AuPS2 (Pm), (100)-plane biaxial strain: +2%, cell clamped out of plane by r2SCAN+D4 => elastic strain energy 7.292 meV per atom, mean in-plane stress σ_∥ (positive = tensile) 2.518 GPa
Co4RhZr (F-43m) by r2SCAN meta-GGA => total magnetic moment per atom 1.19 μB/atom
VBiO4 (C2) by DD-r2SCANH => threshold energy for strong absorption (10 per micrometer) 5.767 eV, reflectance (589 nm) 12.14 %, n(589 nm) 2.069, imaginary part of the refractive index at 589 nm 0.000, n(193 nm) 2.777, imaginary part of the refractive index at 193 nm 1.039; vs experiment: VBiO4 (phase not stated): refractive index = 2.45 (at 670 nm, mean index)
Nb2SiGeSe2 (P-4m2) by PET-OMat-S (machine-learned potential) (remark: doubtful: it includes the strain energy of another functional's geometry) => mixing energy relative to NbSiSe and NbGeSe in the P4/nmm structure -3.731 meV per atom
AgY2Si (Fm-3m) by WC (remark: without LO-TO splitting) => ω_max(Γ) 230 1/cm
Ti3O (R-3c) by HISS (remark: without LO-TO splitting) => ω_max(Γ) 547 1/cm
CsGeSbCl6 (P312) by DFT (PBEsol) => average volume per atom 34.9 A^3/atom
SnSi3CGe3 (Pmm2) by PET-MAD-S 1.6 (machine-learned potential) => average volume per atom 19.7 A^3/atom
MnBaKCsBr6 (P3m1) by MACE-MPA-0 (machine-learned potential) => enthalpy of formation -1.74 eV atom⁻¹
Sn3SSe5 (P3m1) by HSE06+D3(BJ) => c13 17.71 GPa, c33 40.10 GPa, c44 13.54 GPa, ν_H 0.247
Ag3Cd (P-6m2) by rSCAN => density of states N(E) averaged over approximately E_F ± 0.2 eV 0.276 states/eV per atom
MnNa3H6 (R-3), (11-20) biaxial strain, ε = -1.2% by TASK => highest spin moment of any atom 3.693 μB
K3Cu3P2 (R-3m), at 2 GPa by DD-PBE0 => calculated band gap 2.11 eV
PtRhCaO6 (P312) by HSE06 hybrid DFT => G_VRH 47.71 GPa, VRH-averaged elastic modulus E 125.1 GPa, c11 235.8 GPa, c12 120.7 GPa, c13 70.58 GPa, c33 108.1 GPa
Y3Mg2CaTe3Se3 (Cm) by r2SCAN+SOC (remark: doubtful: it includes the strain energy of another functional's geometry) => enthalpy of formation -1.57 eV atom⁻¹
Mg5CaP4 (P-3m1) by DFT-LDA => calculated smallest valence-to-conduction band gap at the same k-point 1.863 eV
TiSi2-type TiGe2, (100) biaxial strain, ε = -2% by r2SCAN meta-GGA => lattice parameter a 5.090 Å, b-axis lattice constant 8.453 Å, lattice constant c 8.557 Å, D_calc 6.969 g/cm^3, mean distance to the closest neighbouring atom 2.580 Å, shortest bond length from Ti to its first coordination sphere 2.580 Å; vs experiment: TiGe2 (Fddd): a = 8.611, b = 5.031, c = 8.789 Å (powder XRD, on the paper's own axes); unstrained TiGe2 (TiSi2 type, Fddd): density = 6.69 g/cm³ (X-ray)
Zn2HgMgTe4 (P3m1), (0001) biaxial strain, ε = -1% by r2SCAN meta-GGA => elastic strain energy 1.656 meV per atom, mean in-plane stress σ_∥ (positive = tensile) -0.852 GPa
10H-SiC (P3m1), under 4 GPa by HSE06 hybrid DFT => calculated smallest valence-to-conduction band gap at the same k-point 4.162 eV; vs experiment: SiC (3C, F-43m) at ambient pressure: smallest direct gap = 6.0 eV (298 K)
Ge5Si3 (P-43m) by SOGGA => lowest zone-center optical phonon frequency (negative if imaginary) 76.65 1/cm
Ti2AuAg3 (P4mm) by r2SCAN meta-GGA => average volume per atom 16.9 A^3/atom
Bi2Sr3O8 (R-3m), at the lattice parameters of Sr3V2O8 by r2SCAN meta-GGA => lowest zone-center optical phonon frequency (negative if imaginary) -181.2 1/cm, mean clamped-ion dielectric constant 4.322, directionally averaged long-wavelength refractive index 2.079
ZrSrO3 (Pnma), (001) biaxial strain, ε = -1% by r2SCAN meta-GGA => lowest zone-center optical phonon frequency (negative if imaginary) 91.94 1/cm, mean clamped-ion dielectric constant 4.249, directionally averaged long-wavelength refractive index 2.061
ZnCaGe (F-43m) by HSE06 hybrid DFT => calculated band gap 0.00 eV
Rh3In4 (Cmmm) by TPSS => density of states N(E) averaged over approximately E_F ± 0.2 eV 0.479 states/eV per atom
Cs2GeF2Cl4 (I4/mmm) by DFT (PBEsol) (remark: doubtful) => harmonic average of the effective mass of holes over crystal directions 1.522 m_e
AlNaI4 (I-4) by SG4 (remark: doubtful: it relaxed to a cell whose proportions differ from the given one's by over 8%) => lowest zone-center optical phonon frequency (negative if imaginary) 14.21 1/cm
Zn4BeS5 (I-4m2) by PET-OMAD-S+D3(BJ) (machine-learned potential) => enthalpy of formation -0.92 eV atom⁻¹
RhNiIn2 (Fm-3m) by mBEEF => density of states N(E) averaged over approximately E_F ± 0.2 eV 0.629 states/eV per atom, avg. Fermi velocity v_F 5.393 10⁵ m/s
CuPdLaCa (F-43m) by PET-OMAD-S (machine-learned potential) => polycrystalline P-wave velocity 3.639 km s⁻¹, aggregate shear-wave velocity V_S 1.780 km s⁻¹, elastic-constant Debye temperature T_D 211.2 K
Ag2SiTe3 (P21/c) by DFT (PBEsol) => enthalpy of formation -0.02 eV atom⁻¹
AlCr2B (P63/mmc), uniaxial strain ε = -1.6% along [11-20] by r2SCAN+rVV10 => density of states N(E) averaged over approximately E_F ± 0.2 eV 0.811 states/eV per atom, elastic strain energy 2.397 meV per atom, uniaxial tensile stress (negative in compression) -4.196 GPa